formula; space group; case; method; remark; result; measured
Sc₂PdAu; P4/mmm, No. 123; hafnium substituting for scandium, 1/16 substitution; r2SCAN meta-GGA; -; "lattice parameter a 3.344 Å; unit-cell edge length c 6.680 Å; doped-site bond distance d_avg, averaged over the 14 nearest neighbours 3.066 Å; volume change per atom 0.198 %"; -
KTlS3; Cc; P substituting for S (next to 2 S), 1 in 24; HSE06 hybrid DFT; -; "lattice parameter a 7.290 Å; length of lattice vector b 10.36 Å; unit-cell edge length c 7.421 Å; doped-site bond distance d_avg, averaged over the 2 nearest neighbours 2.068 Å; volume change per atom 0.481 %"; -
MgCu3Zn9; P-1; -; r2SCAN meta-GGA; -; "lattice parameter a 4.986 Å; length of lattice vector b 6.477 Å; unit-cell edge length c 6.584 Å"; -
Ni₂Mo₃O₈; P6₃mc, No. 186; aluminum substituting for nickel (4-fold site), 1/4 substitution; r2SCAN meta-GGA; -; "lattice parameter a 5.729 Å; unit-cell edge length c 9.778 Å; doped-site bond distance d_avg, averaged over the 4 nearest neighbours 1.794 Å; volume change per atom -1.246 %"; -
A15 V₃Co; -; -; r2SCAN meta-GGA; -; lattice parameter a 4.616 Å; a = 4.675 Å (cubic)
CeNi2; Fd-3m; Gd substituting for Ce, 1 in 8; DFT (PBEsol); -; "lattice parameter a 7.066 Å; doped-site bond distance d_avg, averaged over the 16 nearest neighbours 2.971 Å; volume change per atom 0.173 %"; -
SnGe₃Si₁₀; Cm, No. 8; phosphorus substituting for germanium (site 1 of 3), 1/6 substitution; r2SCAN meta-GGA; -; "lattice parameter a 27.92 Å; length of lattice vector b 3.947 Å; unit-cell edge length c 5.515 Å; doped-site bond distance d_avg, averaged over the 4 nearest neighbours 2.352 Å; volume change per atom -1.228 %"; -
α-quartz SiO₂; -; antimony substituting for silicon, 16.7% Sb-doped; r2SCAN meta-GGA; -; "lattice parameter a 4.939 Å; unit-cell edge length c 5.742 Å; doped-site bond distance d_avg, averaged over the 4 nearest neighbours 1.974 Å; volume change per atom 6.522 %"; -
Ga₃AlPAs₃; Pc, No. 7; mercury substituting for aluminum, 1/4 substitution; r2SCAN meta-GGA; -; "lattice parameter a 6.930 Å; length of lattice vector b 6.919 Å; unit-cell edge length c 6.898 Å; doped-site bond distance d_avg, averaged over the 4 nearest neighbours 2.626 Å; volume change per atom 0.896 %"; -
Ge₄SeTe₃; Cm, No. 8; -; DFT (PBEsol); -; "lattice parameter a 7.276 Å; length of lattice vector b 4.100 Å; unit-cell edge length c 13.64 Å"; -
Yb₄Bi₃; I4̄3d, No. 220; -; DFT (PBEsol); -; lattice parameter a 9.375 Å; a = 9.572 Å
SrPdGe₃; I4mm, No. 107; gold substituting for palladium, 1/5 substitution; r2SCAN meta-GGA; -; "lattice parameter a 4.521 Å; unit-cell edge length c 10.22 Å; doped-site bond distance d_avg, averaged over the 5 nearest neighbours 2.601 Å; volume change per atom 1.030 %"; -
Hf₅CuSb₃; P6₃/mcm, No. 193; -; r2SCAN meta-GGA; -; "lattice parameter a 8.533 Å; unit-cell edge length c 5.723 Å"; a = 8.476, c = 5.724 Å (Hf5Sn3Cu type)
HfTi5C2N4; Pmm2; Mn substituting for Ti (site 5 of 5), 1 in 20; r2SCAN meta-GGA; -; "lattice parameter a 3.065 Å; length of lattice vector b 4.321 Å; unit-cell edge length c 9.194 Å; doped-site bond distance d_avg, averaged over the 6 nearest neighbours 2.212 Å; volume change per atom 0.309 %"; -
SiGe; P4₁22, No. 91; -; r2SCAN meta-GGA; -; "lattice parameter a 5.550 Å; unit-cell edge length c 5.547 Å"; -
MnCO₃; P2/c, No. 13; germanium substituting for carbon, 1/6 substitution; r2SCAN meta-GGA; not the ground state; "lattice parameter a 3.956 Å; length of lattice vector b 4.869 Å; unit-cell edge length c 6.040 Å; doped-site bond distance d_avg, averaged over the 3 nearest neighbours 1.715 Å; volume change per atom 4.178 %"; -
2H-MoSe2; P63/mmc; Au substituting for Mo, 25% Au; r2SCAN+D3(BJ); -; "lattice parameter a 3.329 Å; unit-cell edge length c 13.18 Å; doped-site bond distance d_avg, averaged over the 6 nearest neighbours 2.773 Å; volume change per atom 3.299 %"; -
Co₃Sn₇; Im3̄m, No. 229; -; r2SCAN meta-GGA; -; lattice parameter a 9.167 Å; -
MnFe4; R-3m; -; DFT (PBEsol); -; "lattice parameter a 3.932 Å; unit-cell edge length c 12.06 Å"; -
Ge₂Si₉C; Cm, No. 8; -; r2SCAN meta-GGA; -; "lattice parameter a 6.492 Å; length of lattice vector b 11.24 Å; unit-cell edge length c 6.490 Å"; -
α-V2O5; Pmmn; Mg substituting for V, 12.5% Mg; r2SCAN meta-GGA; doubtful: the cell's symmetry or starting geometry may have kept it from a lower structure; "lattice parameter a 3.545 Å; length of lattice vector b 11.65 Å; unit-cell edge length c 4.420 Å; doped-site bond distance d_avg, averaged over the 5 nearest neighbours 1.993 Å; volume change per atom 2.304 %"; -
chalcopyrite CdSnAs₂; -; nickel substituting for tin, 1/8 substitution; r2SCAN meta-GGA; -; "lattice parameter a 6.115 Å; unit-cell edge length c 11.77 Å; doped-site bond distance d_avg, averaged over the 4 nearest neighbours 2.290 Å; volume change per atom -3.107 %"; -
Ba₅In₄S₇Te₄; Imm2, No. 44; -; HSE06 hybrid DFT; -; "lattice parameter a 4.397 Å; length of lattice vector b 39.48 Å; unit-cell edge length c 7.428 Å"; a = 4.376, b = 39.11, c = 7.345 Å (293 K, diffraction, on the paper's own axes)
L12 TiPt₃; Pm3̄m, No. 221; niobium substituting for titanium, 1/8 substitution; r2SCAN meta-GGA; -; "lattice parameter a 3.928 Å; doped-site bond distance d_avg, averaged over the 12 nearest neighbours 2.783 Å; volume change per atom 0.557 %"; -